chalcopyrite zinc germanium arsenide, under biaxial strain of +3.6% in the (001) plane by r2SCAN → theoretical E_g 0.20 eV [lab value: unstrained ZnGeAs2 (chalcopyrite, I-42d): band gap 1.15 eV (300 K)]
hexagonal ZnTi4C2P (P-6m2, No. 187) by HSE06 → theoretical E_g 0.00 eV
tetragonal potassium metagallate (I-42d, No. 122) by LDA → theoretical E_g 3.14 eV
hexagonal GaScAl (P6_3/mmc, No. 194) by HSE06 → theoretical E_g 0.00 eV
tetragonal Ga3BN2P2 (P-4m2, No. 115), using the Al3BN2P2 cell parameters by r2SCAN → theoretical E_g 0.68 eV
rhombohedral Cu4MgS3Te2 (R3m, No. 160) by r2SCAN+SOC → theoretical E_g 0.00 eV
monoclinic SnSiGe5C (Cm, No. 8) by HSE06 → theoretical E_g 0.00 eV
Zn2STe (P3m1) by HSE06 → theoretical E_g 1.31 eV [lab value: ZnS0.5Te0.5 (alloy): band gap 2.36 eV]
trigonal AlBP2 (P3m1, No. 156), under uniaxial strain of -2% in the [11-20] direction by SCAN0 → theoretical E_g 1.77 eV
rhombohedral sodium indate (R-3m, No. 166) by r2SCAN+D4 → theoretical E_g 2.73 eV [lab value: band gap 3.9 eV (rhombohedral delafossite, powder, diffuse reflectance spectroscopy)]
InAl4As3Sb2 (Imm2) by TASK → theoretical E_g 1.91 eV
monoclinic HgAg2SiS2Se2 (C2, No. 5) by B3LYP+SOC → theoretical E_g 1.34 eV
rhombohedral HgHfS2 (R-3m, No. 166) by HSE06 → theoretical E_g 0.34 eV
tetragonal Pd2La2O5 (P4_2/m, No. 84), shear strain of +3% between the [001] and [110] directions by r2SCAN50+SOC → theoretical E_g 6.58 eV
tetragonal MgHg2PbS4 (I-4, No. 82) by HSE06 → theoretical E_g 2.07 eV
orthorhombic SrGeO2 (Pmmn, No. 59) by LC-ωPBE → theoretical E_g 7.92 eV
Cu2ZnPbS2Se2 (Fmm2) by AM05 → theoretical E_g 0.00 eV
tetragonal SnSrBa2O (P4/mmm, No. 123) by r2SCAN → theoretical E_g 0.00 eV
tetragonal barium thioaluminate (I422, No. 97) by optB88-vdW → theoretical E_g 3.77 eV [lab value: BaAl2S4 (cubic, Pa-3): band gap 4.1 eV]
rhombohedral Zn2Zr3Sc2 (R3m, No. 160) by HSE06 → theoretical E_g 0.00 eV
orthorhombic silver(I) telluride (P2_12_12_1, No. 19) by HSE06 → theoretical E_g 0.49 eV [lab value: Ag2Te (P21/c): band gap 0.06 eV]
CaYIr2Ga (Imm2), +4.5% shear strain between [001] and [100] by HISS → theoretical E_g 0.00 eV
rhombohedral AlInZn3Se6 (R3, No. 146) by CAM-B3LYP → theoretical E_g 4.94 eV
orthorhombic Sn2Cu5Ag (Amm2, No. 38) by HSE06 → theoretical E_g 0.00 eV